M-type gadolinium tantalate by DFT-r2SCAN => theoretical largest energy gap near the Fermi level 4.462 eV, theoretical highest occupied to lowest unoccupied eigenvalue gap 4.462 eV
cubic double perovskite strontium aluminum tantalate, substitutional Bi on the Sr site, 1 in 8 by r²SCANh => theoretical largest energy gap near the Fermi level 3.166 eV, theoretical highest occupied to lowest unoccupied eigenvalue gap 1.492 eV, net μ$_{spin}$ per cell 1 Bohr magnetons, maximum local spin moment 0.327 Bohr magnetons
Cs2AgNbS4 (P-1), Pb substituting for Ag, 1 in 4 by DFT-HSE06 => theoretical largest energy gap near the Fermi level 1.703 eV, theoretical highest occupied to lowest unoccupied eigenvalue gap 1.210 eV, net μ$_{spin}$ per cell 1 Bohr magnetons, maximum local spin moment 0.252 Bohr magnetons
LaFAt$_{2}$ (R3m, rhombohedral), substitutional S on the At site (site 1 of 2), 1 in 14 by HSE06+D3(BJ) => theoretical largest energy gap near the Fermi level 3.135 eV, theoretical highest occupied to lowest unoccupied eigenvalue gap 0.000 eV
YSc$_{2}$In$_{3}$N$_{6}$ (Pmm2, orthorhombic), neutral Sc-on-In antisite (site 3 of 3), 24-atom cell by DD-RSH-CAM => theoretical largest energy gap near the Fermi level 2.377 eV, theoretical highest occupied to lowest unoccupied eigenvalue gap 2.377 eV
MgPbSnS3 (P3m1) by r²SCANh => theoretical largest energy gap near the Fermi level 0.718 eV, theoretical highest occupied to lowest unoccupied eigenvalue gap 0.718 eV
In$_{2}$Ga$_{3}$Al$_{3}$Sb$_{8}$ (P1, triclinic), substitutional As on the Sb site (site 6 of 8), 1 in 16 by r²SCAN0 => theoretical largest energy gap near the Fermi level 1.458 eV, theoretical highest occupied to lowest unoccupied eigenvalue gap 1.458 eV
delafossite silver aluminum oxide (R-3m, rhombohedral), substitutional Cr on the Ag site, 14.3% Cr by DFT-HSE06 => theoretical largest energy gap near the Fermi level 1.251 eV, theoretical highest occupied to lowest unoccupied eigenvalue gap 1.251 eV, net μ$_{spin}$ per cell 5 Bohr magnetons, maximum local spin moment 4.002 Bohr magnetons; vs observed: undoped AgAlO2 (3-layer polytype, R-3m): band gap 3.2 eV (powder, diffuse reflectance)